Simulation summary

Ga5AlN6 in Cm by SevenNet-l3i5 (machine-learned potential) => bulk modulus B0 176 GPa
GaAl2N3 in I-4m2 by DFT (PBEsol) => bulk modulus B0 198 GPa
ordered Ga0.25In0.75Sb in Amm2 by DFT (PBEsol) => bulk modulus B0 44 GPa
CdHg5Te6 in Pm by PET-OMat-S (machine-learned potential) => bulk modulus B0 34 GPa
CSi7 in P-43m by GFN1-xTB (tight binding) => bulk modulus B0 106 GPa
CoNiSnSi in P4mm by PET-OMat-S (machine-learned potential) => bulk modulus B0 134 GPa
Cr4ZnSiC2 in P-6m2 by SevenNet-l3i5 (machine-learned potential) => bulk modulus B0 183 GPa
ordered Zr0.25Hf0.75Si2 in Cm by SevenNet-l3i5 (machine-learned potential) => bulk modulus B0 130 GPa
ordered Ta0.5Nb0.5O2 in P21/c by MACE-MPA-0 (machine-learned potential) => bulk modulus B0 232 GPa
rutile TiO2 in P42/mnm by PET-OMat-S (machine-learned potential) => bulk modulus B0 210 GPa [experiment: bulk modulus 206 GPa (rutile)]
YCd4SbO4 in P4/mmm by DFT (r2SCAN) => bulk modulus B0 88 GPa
NaLaTi2O6 in P4/mmm by DFT (PBE) => bulk modulus B0 177 GPa
SrMgO2 in R-3m by DFT (LDA) => bulk modulus B0 125 GPa
RbAg2I3 in Cmcm by DFT (PBEsol) => bulk modulus B0 13 GPa
ScF3 in Pm-3m by r²SCAN+SOC => bulk modulus B0 99 GPa [experiment: bulk modulus 60 GPa (powder, high-pressure diffraction in silicone oil)]
L12 Ag3Au in Pm-3m by PET-OMAD-S (machine-learned potential) => bulk modulus B0 123 GPa